First-principles data

WO₂ (P2₁/c) was studied in r2SCAN meta-GGA, where its calculated VBM–CBM gap equals 0.00 eV.

MnLiCsTe₂ (I4̄m2) was studied in HSEsol (remark: not the ground state), where its calculated VBM–CBM gap equals 2.03 eV.

CdPb₆Se₇ (I4/mmm) (ε_biax = +1% in the (110) plane, all other strains zero) was studied in r2SCAN meta-GGA, where its calculated VBM–CBM gap equals 0.86 eV.

Within r2SCAN meta-GGA, Cd2HgZnS4 (Pmm2) is found to have a calculated VBM–CBM gap of 1.13 eV.

Within DD-RSH-CAM, Cs2Y2S3Te (P3m1) (-3% biaxial strain in the (0001) plane) is found to have a calculated VBM–CBM gap of 1.74 eV.

In the lab, unstrained Mg2Si (Fm-3m) shows a band gap of 0.77 eV (extrapolated to 0 K). Mg₂Si (Fm3̄m) (+1.5% isotropic strain within the (110) plane) was studied in B3LYP, where its calculated VBM–CBM gap equals 1.14 eV.

As measured, unstrained BiSeBr (Pnma) has a band gap of 1.5 eV (experimental value quoted from Springer Materials). BiSeBr (P2₁/m) (in the unit cell of BiTeBr) was studied in DD-r2SCANH+SOC, where its calculated VBM–CBM gap equals 1.67 eV.

Within r2SCAN meta-GGA, SrSnF6 (R-3) is found to have a calculated VBM–CBM gap of 6.17 eV.

In2C3N6 (R-3c) was studied in HSE06 hybrid DFT, where its calculated VBM–CBM gap equals 3.38 eV.

GeSiC2 (P-6m2) (at 4.5 GPa) was studied in r2SCAN+rVV10, where its calculated VBM–CBM gap equals 1.42 eV.

Ir₂NbCd (P4/mmm) was studied in r2SCAN meta-GGA, where its calculated VBM–CBM gap equals 0.00 eV.

Within r2SCAN0, Zn₂Cd₂MgSe₅ (R3m) (in the unit cell of MgCd₂Zn₂S₅) is found to have a calculated VBM–CBM gap of 3.34 eV.